Simulation summary

Within r2SCAN, rhombohedral GeTe is found to have an enthalpy of formation of -0.03 eV atom⁻¹. Measurements on it find a formation enthalpy of -0.169 eV/atom (298 K).

Within PET-OMAD-S (machine-learned potential), Ag (space group Fm3̄m, No. 225) is found to have a compression modulus of 112 GPa. As measured, it has a bulk modulus of 100.7 GPa (fcc).

rock-salt TiN (space group Fm-3m) was studied in PBEsol, where its a-axis lattice constant equals 4.204 Å, its ρ equals 5.532 g cm⁻³ and its average nearest-neighbour interatomic distance equals 2.102 Å. In experiments on it, a = 4.24 Å (rock salt, 300 K) and the density is 5.43 g/cm³ (theoretical (fully dense) value).

zinc-blende InP (at 1 GPa) was studied in vdW-DF-cx, where its computed energy gap equals 0.67 eV. Experimentally, InP (F-43m) at ambient pressure has a band gap of 1.35 eV (300 K).